{"formula": "rutile-type SiO2", "case": "P substituting for O (P_O), 1 out of 16", "xc": "PBE0@PBE", "remark": "doubtful", "calculated largest Eg near the Fermi energy [eV]": 2.896, "lab value": "undoped SiO2 (P42/mnm): optical gap = 8.75 eV (single crystal, 290 K, optical absorption threshold)"}
{"formula": "AlGa2As3", "sg": "P63mc", "xc": "DFT (PBEsol)", "calculated largest Eg near the Fermi energy [eV]": 0.684, "calculated occupied-unoccupied gap [eV]": 0.684}
{"formula": "ordered In0.25Ga0.25Al0.5P", "sg": "Pm", "case": "Ge substituting for P (Ge_P) (next to 1 Al, 2 Ga and 1 In), 6.25% Ge substitution", "xc": "SCAN", "calculated largest Eg near the Fermi energy [eV]": 1.191, "calculated occupied-unoccupied gap [eV]": 0.000}
{"formula": "ordered In0.5Al0.5N", "sg": "P3m1", "xc": "r²SCAN0", "calculated largest Eg near the Fermi energy [eV]": 2.749, "calculated occupied-unoccupied gap [eV]": 2.749, "lab value": "In0.5Al0.5N (alloy, wurtzite, P63mc): optical gap = 2.56 eV (film, sputtered on sapphire, degenerate n-type 10^20-10^21 cm-3, Burstein-Moss shifted)"}
{"formula": "AlGaO3", "sg": "Cm", "case": "neutral O vacancy defect (Vac_O) (next to 1 Al and 3 Ga), cell size N_atoms = 30", "xc": "HSE06@PBE", "calculated largest Eg near the Fermi energy [eV]": 3.859, "calculated occupied-unoccupied gap [eV]": 3.859, "lab value": "AlGaO3 (alloy, R-3c): band gap = 6.45 eV (film, XPS energy-loss onset)"}
{"formula": "Mg3Zn5S8", "sg": "Pm", "case": "neutral Mg vacancy (site 3 of 3), 32-atom cell", "xc": "hybrid DFT (HSE06)", "calculated largest Eg near the Fermi energy [eV]": 2.242, "calculated occupied-unoccupied gap [eV]": 0.625, "cell spin magnetic moment [μ_B]": 2, "largest atomic spin magnetic moment [μ_B]": 0.395}
{"formula": "ordered Sn0.25Si0.75O2", "sg": "Cmmm", "case": "B substituting for Si (B_Si) (site 2 of 2), 1 out of 6", "xc": "DFT (PBEsol)", "calculated largest Eg near the Fermi energy [eV]": 3.513, "calculated occupied-unoccupied gap [eV]": 0.000}
{"formula": "MnLi2N2", "sg": "P-3m1", "xc": "PBE0", "calculated largest Eg near the Fermi energy [eV]": 2.719, "calculated occupied-unoccupied gap [eV]": 2.719, "largest atomic spin magnetic moment [μ_B]": 3.137}
{"formula": "ordered W0.5Mo0.5S2", "sg": "P-3m1", "xc": "PBE0", "calculated largest Eg near the Fermi energy [eV]": 1.925, "calculated occupied-unoccupied gap [eV]": 1.925, "lab value": "W0.5Mo0.5S2 (alloy, P63/mmc): band gap = 1.4 eV (photoluminescence at ambient conditions)"}
{"formula": "θ-Al2O3", "sg": "C2/m", "xc": "LAK", "calculated largest Eg near the Fermi energy [eV]": 5.768, "calculated occupied-unoccupied gap [eV]": 5.768, "lab value": "band gap = 7.4 eV (θ)"}
{"formula": "Ge3Si3N8", "sg": "Pm", "case": "O substituting for N (site 4 of 8), 6.25% O", "xc": "HSE06@PBE", "calculated largest Eg near the Fermi energy [eV]": 2.218, "calculated occupied-unoccupied gap [eV]": 1.149, "cell spin magnetic moment [μ_B]": 1, "largest atomic spin magnetic moment [μ_B]": 0.200}
{"formula": "Al3PAs2", "sg": "I-4m2", "xc": "B3LYP", "calculated largest Eg near the Fermi energy [eV]": 2.790, "calculated occupied-unoccupied gap [eV]": 2.790}